r2SCAN gives ordered Ga$_{0.5}$Al$_{0.5}$P (Pmc2$_{1}$) a volume of 20.4 Å³/atom.
SevenNet-l3i5 (machine-learned potential) predicts that the (110) surface of ZrSiO4 (F-43m) (8.8 Å film) has a surface energy of 1.34 J/m2.
Measurements on S1 Se1 W1 (P3m1) find an optical gap of 1.84 eV (film, 1 layer, photoluminescence band centre). HSE06@PBE predicts that a neutral Se vacancy (V$_{\mathrm{Se}}$) (site 2 of 2) in S1 Se1 W1 (P-6m2) (36 atoms/cell) has a computed widest gap near the Fermi level of 0.829 eV and a computed gap between filled and empty levels of 0.829 eV.
PBEsol gives Ti3Ni3O8 (R-3m) a volume of 10.3 Å³/atom.
r2SCAN+rVV10 gives a neutral O vacancy (V$_{\mathrm{O}}$) (site 3 of 4) in Lu1 O7 Sc1 Si2 (C2) (relative to the pure elements, supercell of 33 atoms) (remark: doubtful: it includes the strain energy of another functional's geometry) a formation energy of 5.98 eV.
LDA predicts that the (001) surface plane of Ni1 Pd3 (C2/c) (4.4 Å thick film) has a density of states within about 0.2 eV of the Fermi level of 1.798 states/eV per atom, a spin polarisation near the Fermi level of -64.50 % and a largest spin moment on one atom of 0.966 μB.
MACE-MPA-0 (machine-learned potential) predicts that the (100) surface plane of Mg1 Sn1 (Pmmn) (7.1 Å thick film) has a surface energy of 0.44 J/m2.
PBE gives a neutral O vacancy in delafossite LaCuO2 (R-3m) (under -1.5% of biaxial strain in the (0001) plane (on the ordered crystal's own axes), 28-atom cell) a computed widest gap near the Fermi level of 1.548 eV and a computed gap between filled and empty levels of 1.548 eV.
PBEsol gives Al4Zr2C5 (R-3m) a density of states within about 0.4 eV of the Fermi level of 0.162 states/eV per atom.
PBEsol predicts that the (110) surface of Heusler ScCu2In (Fm-3m) (8.9 Å film) has a mean distance to the nearest neighbour of 2.697 Å, a distance between the film's outermost nuclei of 6.971 Å and a shortest distance between two atoms of 2.692 Å.
PBE predicts that a neutral O interstitial in Mg2GeSiO6 (R3) (40-atom cell, from the pure elements) has a formation energy of 2.75 eV.
PET-OMat-S (machine-learned potential) predicts that the (0001) surface plane of beta-Sn$_{3}$N$_{4}$ (3.4 Å thick film) (remark: doubtful: the cells may differ in a second way, such as a distortion that only some of them made, so their differences needn't come from the stated change) has a surface energy of 0.79 J/m2.
r2SCAN+SOC gives a Zn atom occupying a Ga lattice site (Zn$_{\mathrm{Ga}}$) in Ga1 Ti2 (P6$_{3}$/mmc) (substituted fraction x = 1/12) a density of states within about 0.4 eV of the Fermi level of 1.004 states/eV per atom.
r2SCAN predicts that Ca1 Hf1 O6 Pb1 Ti1 (Pm) (remark: doubtful) has a mean electron effective mass of 1.11 m_e.
PET-OMat-S+D3(BJ) (machine-learned potential) gives ordered Bi$_{3}$SbSe$_{0.5}$S$_{0.5}$Te$_{5}$ (P1) a shear modulus (Hill average) of 17.39 GPa, a Young's modulus (Hill average) of 44.61 GPa, a highest zone-centre vibration of the computed cell of 203.2 cm⁻¹ and an energy of mixing from Bi3SbSeTe5 and Bi3SbSTe5 in the Cm structure of -0.032 meV/atom.
LDA gives Al1 Ga3 In2 N6 (C2/m) (remark: doubtful: it includes the strain energy of another functional's geometry) a formation energy of -0.36 eV/atom.
PET-OMAD-S (machine-learned potential) gives the (010) surface plane of ordered Sc$_{0.75}$Al$_{0.25}$N (C2/m) (7.8 Å thick film) a surface energy of 2.83 J/m2.
PBE predicts that Zr substituting for Al in In2GaAlO6 (R3) (1 in 4) has a lattice constant a of 5.294 Å, a lattice constant c of 14.41 Å, a mean distance from the doped site to its 6 nearest neighbours of 2.104 Å and a change in volume per atom of 3.927 %.
PBE gives the (10-10) surface of Hf5ZrN6 (P-62m) (14.2 Å film) a density of states within about 0.2 eV of the Fermi level of 0.455 states/eV per atom.
optB88-vdW gives a Bi atom occupying a Ru lattice site (Bi$_{\mathrm{Ru}}$) in cubic RuTe$_{2}$ (substituted fraction x = 1/8) a computed gap between filled and empty levels of 0.000 eV.
PBEsol gives Bi1 Dy1 Pt1 (F-43m) a volume of 24.7 Å³/atom.
SevenNet-l3i5 (machine-learned potential) gives the (110) surface plane of Ge2 Pt1 (Pnnm) (12.7 Å thick film) a surface energy of 0.65 J/m2.
PBEsol predicts that Pd4ZnAl (Pmn21) has a volume of 14.1 Å³/atom.
PBE+D3(BJ) gives a 2D slab of ordered In$_{0.5}$Ga$_{0.5}$S (P6$_{3}$mc) (layer count 2) a mean distance to the nearest neighbour of 2.442 Å, a height between the outermost atoms of 12.90 Å and a mean spacing of the layers of 7.961 Å.
PBE predicts that huanzalaite (MgWO$_{4}$) has a shortest distance between two atoms of 1.804 Å.
PBE+D3(BJ) predicts that S substituting for Br (site 3 of 3) in Ru2ClBr5 (Amm2) (5% S) has a density of states within about 0.4 eV of the Fermi level of 0.642 states/eV per atom.
In the lab, SnO2 (rutile, P42/mnm) shows an ionisation energy of 8.5 eV. LDA predicts that the (100) surface of rutile SnO2 (P42/mnm) (9.5 Å film) has an ionization energy of 8.37 eV.
PBE+D3 predicts that ordered Al$_{0.75}$In$_{0.25}$As (P-43m) has a volume of 24.8 Å³/atom.
PBE gives antifluorite Rb2S (Fm-3m) a computed band gap of 1.96 eV.
PBEsol gives the (100) surface plane of ordered Hf$_{0.5}$Ti$_{0.5}$O$_{2}$ (P-42$_{1}$m) (7.1 Å thick film) a surface energy of 1.13 J/m2.
LDA predicts that Sr substituting for Nd in LaNdH6 (R-3m) (1 in 4) has a lattice constant a of 3.807 Å, a lattice constant c of 18.63 Å, a mean distance from the doped site to its 8 nearest neighbours of 2.391 Å and a change in volume per atom of 1.192 %.
PBEsol predicts that a 2D slab of Ge2 O3 Se5 Sn2 has a work function of 5.27 eV.